DFT results

[GFN1-xTB (tight binding)] triclinic ordered Si2.25Ge0.75N4 (P1, #1), -1% equibiaxial strain in (100): mean atomic volume = 11.6 Å3/atom
[DFT (r2SCAN)] AuAg12In3 (Pmmm): mean atomic volume = 18.1 Å3/atom
[MACE-MPA-0 (machine-learned potential)] GeSn3 (C2/m), at 2 GPa: mean atomic volume = 31.0 Å3/atom
[DFT (PBE)] TiCo2Al (P4/mmm), +1% biaxial strain in the (110) plane: mean atomic volume = 12.5 Å3/atom
[DFT (PBE)] tetragonal VFe2Sn (I4/mmm, #139), +1% equibiaxial strain in (100): mean atomic volume = 13.8 Å3/atom [expt.: unstrained VFe2Sn (Fm-3m): volume = 13.23 Å³/atom (diffraction)]
[SevenNet-0 (machine-learned potential)] cubic K2WCl6 (dipotassium hexachlorotungstate) (Fm-3m, #225), -1% equibiaxial strain in (001): mean atomic volume = 28.1 Å3/atom
[DFT (PBE)] fluorite-type platinum dialuminide: mean atomic volume = 17.5 Å3/atom [expt.: volume = 17.20 Å³/atom (diffraction)]
[PBE+D3] CdSiN2 (R3m), at 4 GPa: mean atomic volume = 12.0 Å3/atom